Calculated properties

cubic aluminum phosphide | SCAN | shear modulus (isotropic average): 52.3 GPa | orientation-averaged Young's modulus: 132 GPa | isotropic Poisson's ratio: 0.259 | c11: 139 GPa | c12: 67.5 GPa | c13: 67.5 GPa
half-Heusler zirconium nickel tin in F-43m, #216 | vdW-DF-cx | shear modulus (isotropic average): 78.1 GPa | orientation-averaged Young's modulus: 196 GPa | isotropic Poisson's ratio: 0.255 | c11: 255 GPa | c12: 72.3 GPa | c13: 72.3 GPa [observed: shear modulus = 85 GPa (half-Heusler, isotropic polycrystal, printed as c44, RUS), Young's modulus = 241.1 GPa (half-Heusler, polycrystal, nanoindentation), Poisson's ratio = 0.262 (half-Heusler, polycrystal, PECS sintered)]
hcp Hf in P63/mmc | HSEsol | shear modulus (isotropic average): 72.7 GPa | orientation-averaged Young's modulus: 180 GPa | isotropic Poisson's ratio: 0.240 | c11: 210 GPa | c12: 69.8 GPa | c13: 65.5 GPa [observed: shear modulus = 56 GPa (hcp, polycrystal, 298 K), Young's modulus = 136.31 GPa (294 K), Poisson's ratio = 0.289 (hcp), C11 = 181.1 GPa (single crystal, 298 K), C12 = 77.2 GPa (hcp, single crystal, 298 K, contains 4.1 mass% Zr), C13 = 66.1 GPa (single crystal, 300 K)]
B2 nickel monoaluminide in Pm-3m, #221 | OFR2 | shear modulus (isotropic average): 79.6 GPa | orientation-averaged Young's modulus: 207 GPa | isotropic Poisson's ratio: 0.301 | c11: 224 GPa | c12: 149 GPa | c13: 149 GPa [observed: shear modulus = 71.5 GPa (polycrystal, 295 K), Young's modulus = 188 GPa (polycrystal, 298 K), Poisson's ratio = 0.313 (polycrystal, 295 K), C11 = 212 GPa, C12 = 135.4 GPa (single crystal)]
lutetium manganite (LuMnO3) in P63cm, #185 | DFT (PBEsol) | shear modulus (isotropic average): 76.3 GPa | orientation-averaged Young's modulus: 200 GPa | isotropic Poisson's ratio: 0.308 | c11: 233 GPa | c12: 120 GPa | c13: 132 GPa
scheelite-type calcium molybdate in I41/a, #88 | revPBE+D3 | shear modulus (isotropic average): 37.5 GPa | orientation-averaged Young's modulus: 96.6 GPa | isotropic Poisson's ratio: 0.287 | c11: 137 GPa | c12: 56.6 GPa | c13: 45.6 GPa [observed: shear modulus = 39.9 GPa (powellite, single crystal, 298 K, isotropic average), Young's modulus = 103 GPa, Poisson's ratio = 0.29, C11 = 144 GPa (powellite, single crystal, 298 K), C12 = 64.8 GPa (single crystal, 293 K), C13 = 44.8 GPa (single crystal, 293 K)]
NZP-type RbTi2(PO4)3 | r²SCAN+D4 | shear modulus (isotropic average): 62.3 GPa | orientation-averaged Young's modulus: 161 GPa | isotropic Poisson's ratio: 0.291 | c11: 178 GPa | c12: 73.1 GPa | c13: 111 GPa
strontianite (SrCO3) in Pnma | revTPSS | shear modulus (isotropic average): 31.1 GPa | orientation-averaged Young's modulus: 79.4 GPa | isotropic Poisson's ratio: 0.276 | c11: 68.0 GPa | c12: 30.6 GPa | c13: 40.3 GPa [observed: shear modulus = 31 GPa (Brillouin scattering)]
filled skutterudite PrFe4P12 | optB88-vdW | shear modulus (isotropic average): 116 GPa | orientation-averaged Young's modulus: 276 GPa | isotropic Poisson's ratio: 0.192 | c11: 312 GPa | c12: 67.8 GPa | c13: 67.8 GPa
chalcopyrite copper gallium telluride | HSEsol | shear modulus (isotropic average): 28.8 GPa | orientation-averaged Young's modulus: 74.1 GPa | isotropic Poisson's ratio: 0.287 | c11: 82.9 GPa | c12: 45.0 GPa | c13: 45.7 GPa [observed: Young's modulus = 60.4 GPa (chalcopyrite, ultrasound)]
dolomite CaMg(CO3)2 in R-3 | BEEF-vdW | shear modulus (isotropic average): 44.2 GPa | orientation-averaged Young's modulus: 113 GPa | isotropic Poisson's ratio: 0.277 | c11: 186 GPa | c12: 59.2 GPa | c13: 48.7 GPa [observed: shear modulus = 45.7 GPa (dolomite, single crystal, 298 K, isotropic average), Young's modulus = 116.6 GPa (dolomite), Poisson's ratio = 0.3 (dolomite, isotropic polycrystal average), C11 = 205 GPa (dolomite), C12 = 71 GPa (dolomite), C13 = 57.4 GPa (dolomite)]
YbAgGe in P-62m, #189 | rVV10 | shear modulus (isotropic average): 28.9 GPa | orientation-averaged Young's modulus: 75.8 GPa | isotropic Poisson's ratio: 0.312 | c11: 97.0 GPa | c12: 44.0 GPa | c13: 58.1 GPa [observed: C11 = 61.8 GPa (ZrNiAl type, single crystal, 4.2 K, ultrasonic phase comparison)]
LiCrGe2O6 in P21/c | r²SCAN+rVV10 | shear modulus (isotropic average): 64.4 GPa | orientation-averaged Young's modulus: 163 GPa | isotropic Poisson's ratio: 0.265 | c11: 210 GPa | c12: 89.1 GPa | c13: 75.2 GPa
rocksalt sodium fluoride | rVV10 | shear modulus (isotropic average): 33.5 GPa | orientation-averaged Young's modulus: 82.8 GPa | isotropic Poisson's ratio: 0.237 | c11: 113 GPa | c12: 22.0 GPa | c13: 22.0 GPa [observed: shear modulus = 31.2 GPa (isotropic average of measured elastic constants), Young's modulus = 77 GPa (polycrystal, 298 K), Poisson's ratio = 0.236 (isotropic average of measured elastic constants), C11 = 97 GPa (NaCl type, single crystal, 300 K), C12 = 22.9 GPa (4.2 K)]
niobium triselenide (NbSe3) in P21/m, #11 | LAK | shear modulus (isotropic average): 18.2 GPa | orientation-averaged Young's modulus: 46.1 GPa | isotropic Poisson's ratio: 0.264 | c11: 38.1 GPa | c12: 13.6 GPa | c13: 17.9 GPa [observed: Young's modulus = 250 GPa (298 K, along chain axis, vibrating reed)]
potassium sulphate (K2SO4) in Pnma, #62 | vdW-DF2 | shear modulus (isotropic average): 16.8 GPa | orientation-averaged Young's modulus: 43.3 GPa | isotropic Poisson's ratio: 0.286 | c11: 64.6 GPa | c12: 21.6 GPa | c13: 20.4 GPa [observed: shear modulus = 17.4 GPa, Young's modulus = 44.1 GPa, Poisson's ratio = 0.27]
rocksalt quicklime | r²SCAN+rVV10 | shear modulus (isotropic average): 84.0 GPa | orientation-averaged Young's modulus: 204 GPa | isotropic Poisson's ratio: 0.217 | c11: 242 GPa | c12: 59.1 GPa | c13: 59.1 GPa [observed: shear modulus = 74 GPa (rock salt, 273 K, Hill average of single-crystal constants, ultrasonic pulse), Young's modulus = 200 GPa (ceramic), Poisson's ratio = 0.21 (300 K, isotropic average from elastic moduli), C11 = 221.89 GPa (rock salt, 298 K, sound velocities), C12 = 59 GPa (NaCl type, single crystal, 298 K)]
tetragonal germania | AM05 | shear modulus (isotropic average): 133 GPa | orientation-averaged Young's modulus: 332 GPa | isotropic Poisson's ratio: 0.252 | c11: 286 GPa | c12: 160 GPa | c13: 165 GPa [observed: shear modulus = 150.8 GPa (rutile structure, 298 K, isotropic average), Young's modulus = 378 GPa (tetragonal), Poisson's ratio = 0.26 (tetragonal, isotropic average), C11 = 337.2 GPa (rutile structure, 298 K), C12 = 188.2 GPa (rutile structure, 298 K), C13 = 187.4 GPa (single crystal, ultrasonics)]
rocksalt europium telluride | revPBE+D3 | shear modulus (isotropic average): 26.4 GPa | orientation-averaged Young's modulus: 64.2 GPa | isotropic Poisson's ratio: 0.216 | c11: 113 GPa | c12: -0.2 GPa | c13: -0.2 GPa [observed: C11 = 93.6 GPa (77.6 K), C12 = 6.7 GPa (single crystal, 77.6 K, ultrasonic velocities)]
rocksalt lithium bromide | rev-vdW-DF2 | shear modulus (isotropic average): 18.6 GPa | orientation-averaged Young's modulus: 45.7 GPa | isotropic Poisson's ratio: 0.225 | c11: 49.5 GPa | c12: 16.7 GPa | c13: 16.7 GPa [observed: shear modulus = 15.06 GPa (rock salt, 295 K, Hill average of single-crystal elastic constants, ultrasonic pulse), Young's modulus = 37.67 GPa (NaCl structure, polycrystal, 298 K, Voigt-Reuss-Hill average of single-crystal constants, from single-crystal elastic constants), Poisson's ratio = 0.256 (298 K, isotropic value quoted from compiled elastic data), C11 = 39.4 GPa (rocksalt), C12 = 18.7 GPa (300 K)]
α-iron(III) oxide in R-3c, #167 | optB86b-vdW | shear modulus (isotropic average): 75.0 GPa | orientation-averaged Young's modulus: 197 GPa | isotropic Poisson's ratio: 0.315 | c11: 292 GPa | c12: 136 GPa | c13: 118 GPa [observed: shear modulus = 91 GPa (hematite, 298 K, isotropic average), Young's modulus = 275 GPa (hematite), Poisson's ratio = 0.28 (hematite), C11 = 355.9 GPa (single crystal, 298 K, ultrasonic)]
lithium gallate (LiGaO2) in Pna21, #33 | vdW-DF2 | shear modulus (isotropic average): 48.3 GPa | orientation-averaged Young's modulus: 121 GPa | isotropic Poisson's ratio: 0.258 | c11: 163 GPa | c12: 60.4 GPa | c13: 43.3 GPa
Fe2P in P-62m | PBE+D3 | shear modulus (isotropic average): 98.9 GPa | orientation-averaged Young's modulus: 258 GPa | isotropic Poisson's ratio: 0.307 | c11: 335 GPa | c12: 125 GPa | c13: 191 GPa
B2 nitinol in Pm-3m, #221 | AM05 | shear modulus (isotropic average): 30.2 GPa | orientation-averaged Young's modulus: 85.8 GPa | isotropic Poisson's ratio: 0.419 | c11: 193 GPa | c12: 167 GPa | c13: 167 GPa [observed: Young's modulus = 83 GPa (austenite, approximate value), Poisson's ratio = 0.33 (austenite, typical value for wire), C11 = 180 GPa (B2), C12 = 150 GPa (B2); TiNi (phase not stated): shear modulus = 27 GPa (parent (austenite) phase)]